Simulation summary

With PET-OMAD-S (machine-learned potential), we obtain for lithium gallium selenide (space group #122) a volume of 23.0 Å³ per atom. Experiment gives LiGaSe2 (Pna21) a volume of 22.98 Å³/atom (diffraction). With PBEsol, we obtain for boron phosphide (space group #194) a volume of 10.1 Å³ per atom. In experiments on BP (F-43m), the volume is 11.77 Å³/atom (diffraction). Calculations on Zr2TiC3 (space group P-3m1) with PBEsol yield a volume of 11.8 Å³ per atom. With PBEsol, we obtain for B2 RuZr a volume of 16.9 Å³ per atom. As measured, it has a volume of 17.16 Å³/atom (diffraction).